Crystal, Space group, System, Functional, Remark, Result, experiment
MgSnO3, Cm, -, GGA-PBEsol, -, ρ 5.721 g/cc; average nearest-neighbour interatomic distance 2.021 Å; unit-cell edge length a 13.45 Å; b-axis length 3.186 Å; unit-cell parameter c 5.175 Å; angle between the a and c axes of the conventional cell 90.23 °, -
LaY3O6 (lanthanum yttrium oxide), "P3m1, no. 156", "(11-20) facet, 5.6 Å film", HSE06+D3(BJ), -, computed band-gap energy 3.63 eV, -
ordered InSe0.5S0.5, -, "Sb_Se center in a sheet, 1 in 9", GGA-PBEsol, doubtful, WF 5.91 eV, -
cobalt aluminide (CoAl), "R-3m, no. 166", "(11-20) facet, 5.4 Å film", GGA-PBE, -, net spin moment 0.38 Bohr magnetons per atom, -
NbTi, Cmmm, "(100) surface, 8.1 Å film", rev-vdW-DF2, -, computed band-gap energy 0.00 eV, -
Li3N, P6/mmm, "Pb substituting for Li (6-fold site), 1 in 24", GGA-PBE, doubtful: it includes the strain energy of another functional's geometry, substitution energy E_sub 2.34 eV, -
ferroelectric LN, "R3c, no. 161", -, GGA-PBEsol, -, unit-cell edge length a 5.132 Å; unit-cell parameter c 13.82 Å; ρ 4.672 g/cc; average nearest-neighbour interatomic distance 1.916 Å; mean Li–neighbor distance (6 nearest neighbors) 2.143 Å, "a = 5.148, c = 13.863 Å (297 K), density = 4.64 g/cm³ (298 K)"
ordered Cs0.5K0.5F, "P4/mmm, no. 123", "V_F (q = 0) center (next to 4 Cs and 2 K), 32-atom cell, from the pure elements", SevenNet-0+D3(BJ) (machine-learned potential), -, defect formation energy 3.73 eV, -
Mg2HfSnO6, R3, -, GGA-PBEsol, -, me* 0.40 m_e, -
rock-salt HfN, Fm-3m, "(001) surface, 13.6 Å film", r2SCAN+D3(BJ)-ATM, -, WF 2.12 eV, HfN (Fm-3m): work function = 3.7 eV
perovskite potassium trifluorozincate, -, "V_K (q = 0) center, 35-atom cell", r²SCAN, -, highest spin moment of any atom 0.064 μ_B, -
Ba3In2O6 (barium indium oxide), "I4/mmm, no. 139", "(101) facet, 8.2 Å film", GGA-PBEsol, -, average nearest-neighbour interatomic distance 2.237 Å; slab thickness between the outermost nuclei 7.644 Å; minimum nearest-neighbour distance 2.038 Å, -
Li4Na2HgPb intermetallic, "P4/mmm, no. 123", "Na_Pb (q = 0) center, 32-atom cell, from the pure elements", GGA-PBEsol, -, defect formation energy 1.35 eV, -
InGaAlAs3 (indium gallium aluminum arsenide), "Cm, no. 8", "(010) facet, 4.1 Å film", GGA-PBEsol, -, ionization potential 5.34 eV, -
B2 TiFe, -, -, GGA-PBEsol, -, formation energy per atom -0.48 eV atom⁻¹, "formation enthalpy = -45 kJ/mol (at 298 K, by solution calorimetry)"
cubic magnesium silicide, -, "Mg_Si (q = 0) center, 24-atom cell", GGA-PBEsol, -, mean radial shift ⟨Δr⟩ of the defect's first neighbours (negative if inward) 0.094 Å; greatest distance moved by any host atom 0.094 Å, -